[r2SCAN] bismuth palladium oxide BiPdO4 in Cmmm, (201) face: work function = 6.32 eV
[r2SCAN+rVV10] vanadium tungsten oxide V2W3O14 in R-3m: bulk modulus = 61 GPa
[r2SCAN] potassium lanthanum fluoride KLaF4 in I4_1/amd: volume = 17.0 Å³/atom
[r2SCAN] manganese germanide Mn5Ge3 in P6_3/mcm: net moment = 1.92 μB/atom; vs observed: saturation moment per atom 1.56 μB (Mn5Si3 type)
[r2SCAN+rVV10] 3R-ZrCl2: energy of formation = -2.04 eV/atom; vs observed: ZrCl2 (phase not stated): formation enthalpy -120 kcal/mol (single crystal, 298.15 K)
[r2SCAN] Y19Ir4In17 in P4/m, neutral In vacancy, In-rich: defect formation energy = 1.69 eV
[derived from HSE06, and from the study of self-trapping (r2SCAN+rVV10, with the carrier's self-interaction removed)] K3SbO4 in P-1: computed band gap less the depth of the self-trapped hole's level = 1.67 eV
[r2SCAN] AlPO4 in P-1: energy of formation = -2.85 eV/atom; vs observed: AlPO4 (berlinite, P3121): formation enthalpy -1692 kJ/mol (298 K)
[r2SCAN+rVV10] RaPt2 in P6/mmm, (10-11) surface: work function = 3.58 eV
[r2SCAN+rVV10] iridium antimonide IrSb2 in Pa-3: energy of formation = -0.28 eV/atom
[r2SCAN] Sc3InAs4O16 in P-4m2: density = 4.78 g/cm³, energy above competing phases = 8 meV/atom, cohesive energy = 5.22 eV/atom
[r2SCAN+rVV10] ullmannite-type IrSbSe: net moment = 0.00 μB/atom
[r2SCAN] (001) intermetallic HfHg surface in P4/nmm: work function = 3.87 eV
[r2SCAN] lanthanum aluminum selenide La3AlSe6 in Cmc2_1: net moment = 0.00 μB/atom
[HSEsol] magnesium cadmium oxide MgCd2O3 in C2/m: volume = 11.5 Å³/atom
[learned potential, on a structure that it relaxed and DFT didn't] CoBi3 in P21/c, (010) surface, slab: large: adsorption energy of H by a learned potential, on a structure that it relaxed and DFT didn't = 0.52 eV, adsorption energy of S by a learned potential, on a structure that it relaxed and DFT didn't = 0.03 eV, adsorption energy of H less that of S by a learned potential, on a structure that it relaxed and DFT didn't = 0.49 eV
[r2SCAN] RbBaCaH3S in P4/nmm: density = 3.10 g/cm³, energy above competing phases = 17 meV/atom, cohesive energy = 3.16 eV/atom
[HSE06] Rb11La8Ta12O48H in P1: volume = 18.8 Å³/atom
[r2SCAN] (100) intermetallic TaNi surface in Pmma: work function = 4.77 eV
[r2SCAN] tantalum molybdenum nitride Ta6MoN7 in P3_1: volume = 10.7 Å³/atom
[r2SCAN+rVV10] NaSiO4H3 in P6_3: bulk modulus = 52 GPa
[vdW-DF3-opt2] lead tin selenide PbSnSe2 in P4mm: energy of formation = -0.51 eV/atom
[r2SCAN+U] zinc manganese oxide ZnMnO2 in R-3m: volume = 10.3 Å³/atom
[r2SCAN+rVV10] AlCuSeS in I2_12_12_1: bulk modulus = 83 GPa
[evGW0] perovskite SrGeO3: computed band gap = 2.83 eV; vs observed: band gap 2.7 eV (cubic perovskite)
[r2SCAN] intermetallic ThRh in Cmcm: net moment = 0.00 μB/atom
[PBEsol] scandium zirconium nitride ScZr3N4 in Pm-3m: net moment = 0.00 μB/atom
[r2SCAN] (201) intermetallic YbNiSn surface in Pnma, spin polarization neglected: work function = 3.43 eV
[r2SCAN] sodium yttrium carbide NaY7C4 in P-6m2: density = 4.08 g/cm³, energy above competing phases = 54 meV/atom, cohesive energy = 5.37 eV/atom, states at Fermi level = 0.32 per eV per atom
[r2SCAN] (210) intermetallic ZrTc surface in Pm-3m: work function = 3.74 eV
[r2SCAN] PdTi39N40 in Cm: volume = 9.5 Å³/atom
[r2SCAN+U] La4FeGa3O12 in R-3c: volume = 11.9 Å³/atom